DFT results

Crystal; Space group; System; observed; Method; Remark; Result
cubic SrTiO3; Pm-3m; -; smallest direct gap = 3.75 eV (perovskite, ellipsometry); RPBE; -; computed smallest direct gap 2.228 eV
alpha′-Ag₃In; Pm3̄m; +1.6% (111) biaxial strain; -; PET-OMAD-S (machine-learned potential); -; "energy relative to the unstrained cell 3.650 meV/atom; mean in-plane stress, positive in tension 2.036 GPa"
monoclinic Th₂N₂BrCl; P2₁/m; +1.5% (001) biaxial strain; -; r2SCAN+rVV10; doubtful; hole mass (harmonic mean over directions) 1.139 m_e
CuAlTe2; I-42d; -; -; PET-OMAD-S+D3(BJ) (machine-learned potential); -; formation energy -0.18 eV/atom